First-principles data

- tetragonal BiMgK (No. 129): hybrid DFT (HSE06) calculated min. direct gap 1.086 eV; vs experimental value: band gap 0.02 eV (single crystal, 5.2 K, scanning tunnelling spectroscopy)
- SrCaHfNbO6 (I-4): MACE-MPA-0 (machine-learned potential) (remark: without LO-TO splitting) highest optical phonon frequency at Γ 708 cm^-1
- hexagonal Nb$_{5}$TaN$_{6}$ (No. 174): DFT-LDA near-Fermi-level density of states (DOS, window half-width ≈ 0.4 eV) 0.145 states/eV per atom
- orthorhombic VMoW$_{2}$S$_{8}$ (No. 25): PBE+D3(BJ) distance from V to its farthest first-shell neighbor 2.367 Å
- VSSe, sheet, -1% biaxial strain in its plane: hybrid DFT (HSE06) (remark: doubtful) conduction band minimum below the vacuum level 5.51 eV
- tetragonal Ni$_{3}$Co$_{4}$Mn (No. 115): DFT (PBE) net magnetic moment μ 1.48 μB per atom
- orthorhombic iron monoboride (No. 62), -1% biaxial strain in the (010) plane: DFT (PBEsol) near-Fermi-level density of states (DOS, window half-width ≈ 0.2 eV) 0.806 states/eV per atom, spin polarization ratio near the Fermi energy -78.77 %, largest single-site spin moment (m$_{max}$) 1.138 μ_B, total energy per atom referenced to zero strain 1.732 meV/atom, average in-plane normal stress (+ tensile, − compressive) -3.474 GPa; vs experimental value: unstrained FeB (Pnma): ordered moment 1.1 μB (for Fe, 4 K, magnetisation)
- trigonal Be$_{2}$MgN$_{2}$ (No. 164): DFT (PBEsol) theoretical density 3.081 g/cm³, average nearest-neighbor distance 1.851 Å, lattice parameter along the a axis 2.939 Å, unit-cell parameter c 5.067 Å, average distance from the N site to its 4 nearest neighbors 1.767 Å; vs experimental value: a = 2.955, c = 5.088 Å (diffraction)
- PtNiGeSi (Pm): PET-OMat-S (machine-learned potential) (remark: without LO-TO splitting) highest optical phonon frequency at Γ 379 cm^-1
- tetragonal sodium lanthanum titanate (No. 123): hybrid DFT (HSE06) calculated band gap 3.41 eV
- orthorhombic MoTiSi$_{4}$ (No. 22): DFT (PBE) atomic volume 13.9 A^3/atom
- LiBiWO6 (Imma): DFT (r2SCAN) m$_{e}$* 0.76 m₀
- trigonal Bi$_{6}$TeSe$_{5}$ (No. 156): GFN1-xTB (tight binding) elastic stiffness c44 25.13 GPa, Poisson's ratio from the Hill-averaged bulk and shear moduli 0.351
- K2TaBiO6 (Fm-3m): r2SCAN+D3(BJ)-ATM (remark: doubtful) mean clamped-ion dielectric constant 5.080, zero-frequency electronic refractive index (directional average) 2.254
- monoclinic Ga$_{3}$PAs$_{2}$ (No. 8), Cm order with 44% unlike pairs: GFN1-xTB (tight binding) atomic volume 23.4 A^3/atom
- tetragonal Ni$_{2}$VRuSi$_{8}$ (No. 123): PET-OMat-S (machine-learned potential) atomic volume 14.2 A^3/atom
- tetragonal FeZrRbAs$_{2}$ (No. 119), spins ferromagnetic: DFT (PBEsol) lattice parameter along the a axis 4.196 Å, unit-cell parameter c 14.37 Å, theoretical density 5.021 g/cm³, average nearest-neighbor distance 2.786 Å
- hexagonal MoSeTe (No. 187), -2% biaxial strain in the (0001) plane: DFT-LDA lowest optical phonon frequency at Γ (imaginary shown as negative) 31.08 cm^-1
- monoclinic Al$_{2}$GaAsSb$_{2}$ (No. 8): DFT-LDA lowest optical phonon frequency at Γ (imaginary shown as negative) 62.82 cm^-1
- CuZn5O6 (Cm): hybrid DFT (HSE06) largest single-site spin moment (m$_{max}$) 0.786 μ_B
- K4BiAsO5 (Amm2): rev-vdW-DF2 E$_{form}$ -1.49 eV per atom
- monoclinic VCrCN (No. 8): DFT (PBE) (remark: not the ground state) near-Fermi-level density of states (DOS, window half-width ≈ 0.4 eV) 0.755 states/eV per atom, largest single-site spin moment (m$_{max}$) 1.454 μ_B
- tetragonal ZrMoN$_{2}$ (No. 123), on the lattice of HfZrN2: DFT (PBEsol) calculated band gap 0.00 eV
- orthorhombic SnZn (No. 61): DFT (PBEsol) theoretical density 6.748 g/cm³, average nearest-neighbor distance 2.637 Å, lattice parameter along the a axis 4.743 Å, unit-cell edge length b 8.136 Å, unit-cell parameter c 9.392 Å, average distance from the Sn site to its 5 nearest neighbors 2.795 Å
- tetragonal perovskite strontium hafnate: HSE06@PBE calculated band gap 5.89 eV; vs experimental value: SrHfO3 (cubic perovskite, Pm-3m): band gap 6.1 eV
- trigonal WReS$_{3}$Se (No. 156): vdW-DF-cx N(E$_{F}$) 0.380 states/eV per atom, largest single-site spin moment (m$_{max}$) 0.435 μ_B
- tetragonal zirconia (No. 137), +2% uniaxial strain along [110]: DFT (PBEsol) lowest optical phonon frequency at Γ (imaginary shown as negative) 93.07 cm^-1, mean clamped-ion dielectric constant 5.608, zero-frequency electronic refractive index (directional average) 2.368; vs experimental value: ZrO2 (tetragonal, P42/nmc): refractive index 2.05 (film, visible region, approximate); unstrained ZrO2 (tetragonal, P42/nmc): electronic permittivity 4.9 (orientation average)
- orthorhombic ordered Ge$_{1.5}$Si$_{1.5}$N$_{4}$ (No. 44), +1.5% shear strain between [001] and [010]: DFT (PBE) m$_{e}$* 0.37 m₀
- L-antimony(III) oxyfluoride: HSE06@PBE calculated band gap 4.18 eV
- RuIr (P-6m2), -2.4% biaxial strain in the (0001) plane: CHGNet 0.3.0 (machine-learned potential) (remark: without LO-TO splitting) highest optical phonon frequency at Γ 160 cm^-1
- monoclinic tin tetrachloride (No. 13): PBE+D3(BJ) theoretical density 3.179 g/cm³, lattice parameter along the a axis 6.349 Å, unit-cell edge length b 7.263 Å, unit-cell parameter c 6.219 Å, conventional-cell β 108.4 degrees, average distance from the Sn site to its 6 nearest neighbors 2.495 Å
- monoclinic ordered CdSe$_{0.25}$Te$_{0.75}$ (No. 6): DFT (r2SCAN) lowest optical phonon frequency at Γ (imaginary shown as negative) 28.42 cm^-1